Calculated properties

When HfNiCuIn intermetallic (space group F4̄3m) is calculated with PET-OMat-S (machine-learned potential), the average volume per atom is 16 Å3/atom.
We ran r2SCAN+SOC on B₃Al₂As₄Sb (space group R3m) and found that its average volume per atom is 18 Å3/atom.
When kotulskite (PdTe) (space group P63/mmc) (-2.25% uniaxial strain along [0001]) is calculated with r2SCAN+SOC, the average volume per atom is 22 Å3/atom. As measured, unstrained PdTe (P63/mmc) has a volume of 21.17 Å³/atom (diffraction).
We ran rVV10 on lead tin bromide (Pb₂SnBr₆) (space group R3̄m) (at 2 GPa) and found that its average volume per atom is 33 Å3/atom.